Calculations on VHfBa₂O₆ in No. 139 with r2SCAN+U yield a size of the spin moment per vanadium atom with spin-orbit interaction included of 0.79 Bohr magnetons.
With r2SCAN, we obtain for Ti4BiSb in I4mm a magnitude of the Sb quadrupole coupling constant of 43.3 MHz and a Sb NQR frequency ν_NQR (highest line) of 13.0 MHz.
Calculations on Zn₂Pd₃La₂ in No. 12 with r2SCAN yield a reflection dip wavelength λ_dip of 460 nm and a reflectance R(λ_dip) of 43 %.
With r2SCAN, we obtain for Ga₅CrZr in No. 123 a volume per atom of 16.9 Å^3/atom.
With r2SCAN, we obtain for Zn₄NiSc in No. 51 a reflectance at a wavelength of 450 nm of 57 %, a reflectance at a wavelength of 550 nm of 53 %, a reflectance at a wavelength of 633 nm of 57 % and a reflectance at a wavelength of 650 nm of 59 %.
Calculations on BeSrGeO₄ in No. 82 with r2SCAN yield an in-plane (ab) electron effective mass of 0.48 m_e and a conduction-band effective mass along c of 0.44 m_e.
With r2SCAN, we obtain for Ta₅ScC₅ in No. 12 (remark: metallic, and in good metals electrons carry most of the heat) a B/G of 1.57, a longitudinal wave speed cL of 6.39 km/s, a shear-wave speed cs of 3.75 km/s, an average sound velocity of 4.16 km/s, a θ_Debye of 540 K and a κL,min of 1.5 W/(m K).
With r2SCAN, we obtain for Cd₂Na₃SbO₆ in No. 12 a n(O 2p) per atom summed over filled states of 5.2 and a band center ε_2p − E_VBM of occupied O states of -1.98 eV.
When C12H10CuN12 (P-1) is measured, the volume is 10.92 Å³/atom (293 K, diffraction). Calculations on C₁₂H₁₀CuN₁₂ in No. 2 with r2SCAN+rVV10 yield a volume per atom of 10.3 Å^3/atom.
Calculations on Pt₃GeBi₂ in No. 63 with r2SCAN yield a shear modulus G of 32.3 GPa, a Young modulus of 89.2 GPa, a Poisson coefficient of 0.38, a mass density of 14.3 g/cc, a bulk modulus of elasticity of 121 GPa and a universal elastic anisotropy index of 0.61.
Calculations on C₁₉H₁₈OS in No. 2 with r2SCAN + spin-orbit coupling yield a SOC-corrected r2SCAN band gap of 2.47 eV.
Calculations on PdRh₃Co₂ in No. 63 with r2SCAN yield a volume per atom of 13.3 Å^3/atom.
With r2SCAN, we obtain for Hf₄GeSe₅ in No. 12 an interband ε2 at 3 eV of 8.9 and an interband ε2 at 5 eV of 7.5.
With r2SCAN, we obtain for Pd₄RhNi in No. 12 a (ρλ)_max (worst transport axis) of 11.2 ×10⁻¹⁶ Ω m² and a current spin polarization of 20 %.
With r2SCAN+U+rVV10, we obtain for CuMn2O6 in P-31m a magnitude of the Mn quadrupole coupling constant of 21.3 MHz, a Mn NQR frequency ν_NQR (highest line) of 6.40 MHz, an electric field gradient Vzz at O of -0.83 ×10²¹ V/m², an O-site field-gradient asymmetry parameter of 0.05, a magnitude of the O quadrupole coupling constant of 0.513 MHz and an O NQR frequency ν_NQR (highest line) of 0.154 MHz.
Calculations on Sn₂Pd₃Sc₂ in No. 160 with r2SCAN yield a ratio of absorption cross-section to particle volume for a small sphere suspended in water at wavelengths of 400 to 700 nm of 15 μm²/μm³ and a ratio of absorption cross-section to particle volume for a small sphere suspended in water at wavelengths of 700 to 1350 nm of 8.0 μm²/μm³.
With r2SCAN, we obtain for ZnPtCoTi in No. 216 an interband ε2 at 0.5 eV of 50, an interband ε2 at 0.75 eV of 17, an interband ε2 at 1 eV of 18, an interband ε2 at 1.25 eV of 18, an interband ε2 at 1.5 eV of 19 and an interband ε2 at 2 eV of 26.
Calculations on FeFrCl₃ in No. 15 with HSE06 yield a maximum absolute local magnetic moment on Fe (atomic-sphere integration) of 3.60 Bohr magnetons.
Calculations on 99Ru Mössbauer spectroscopy of InHfRu₂ in No. 123 with r2SCAN yield a chemical isomer shift of Ru relative to ruthenium metal of -0.46 mm/s, a Ru quadrupole coupling constant of -0.38 mm/s, an electric field gradient Vzz at Ru of -4.91 ×10²¹ V/m² and a Ru-site field-gradient asymmetry parameter of 0.23.
Calculations on GaAu₃ in No. 44 with r2SCAN yield a reflectance at a wavelength of 450 nm of 58 %, a reflectance at a wavelength of 550 nm of 66 %, a reflectance at a wavelength of 633 nm of 75 % and a reflectance at a wavelength of 650 nm of 76 %.
Calculations on Rh₆MoSc in No. 123 with r2SCAN yield a Fermi-level density of states of 0.55 per eV per atom.
With r2SCAN+U, we obtain for Na2AlCrO4 in P2/m an effective mass of electrons of 2.10 m_e.
With r2SCAN+U, we obtain for CeNaCl₄ in No. 2 a magnetic moment per atom of 0.17 Bohr magnetons per atom.
With r2SCAN, we obtain for La3Co2Cu in P21/c a La 5d projected DOS at the Fermi level (states/eV per La atom) of 0.60, a La 4f projected DOS at the Fermi level (states/eV per La atom) of 0.059, a Co 3d projected DOS at the Fermi level (states/eV per Co atom) of 0.52 and a Cu 3d projected DOS at the Fermi level (states/eV per Cu atom) of 0.077.
Calculations on Sn₃Au₄Ba₂Sb in No. 115 with r2SCAN yield a real permittivity ε′ at 633 nm of -3.5 and a dielectric loss factor ε″ at 633 nm wavelength of 14.
Calculations on In₉Ir₂Ba in No. 191 with r2SCAN yield an unscreened Drude plasma energy of 2.82 eV, a minimum Drude plasma frequency over polarization directions of 2.54 eV, an energy of the lowest plasmon mode of 12.14 eV, a plasmonic quality factor −ε1/ε2 at 633 nm of 0.22, a solar energy absorption of an opaque layer of 40 % and a VLT (10 nm film) of 17 %.
With r2SCAN, we obtain for In₂Ni₉Fe in No. 123 a Fe 3d projected DOS at the Fermi level (states/eV per Fe atom) of 0.17, a Ni 3d projected DOS at the Fermi level (states/eV per Ni atom) of 0.57, an In 5s projected DOS at the Fermi level (states/eV per In atom) of 0.078 and an In 5p projected DOS at the Fermi level (states/eV per In atom) of 0.15.
Calculations on TaS2 in P63/mmc with r2SCAN+rVV10 yield a VLT (10 nm film) of 63 %, a spectral extent of optical hyperbolicity of 0.45 eV and an absorptive part ε2 of the interband dielectric function averaged from 800 to 2500 nm of 1.2.
Calculations on CuC₂O₄·3H₂O in No. 54 with r2SCAN + spin-orbit coupling yield a net spin magnetization of 0.08 T.
Calculations on Cs3RbNp2Se6 in C2/m with r2SCAN+rVV10 yield a separation of the two highest valence bands in the VBM spin channel of 0.04 eV.
With r2SCAN+rVV10, we obtain for C₂₆H₃₄Br₄Ru₂ in No. 2 a n(Ru 4d) per atom summed over filled states of 6.7, a band center ε_4d − E_VBM of occupied Ru states of -1.66 eV, a n(C 2p) per atom summed over filled states of 3.1, a n(H 1s) per atom summed over filled states of 0.7, a band center ε_1s − E_VBM of occupied H states of -5.54 eV and a n(Br 4p) per atom summed over filled states of 5.4.
With r2SCAN, we obtain for Sr13Ir2 in P-1 an enthalpy of formation of -0.14 eV per atom.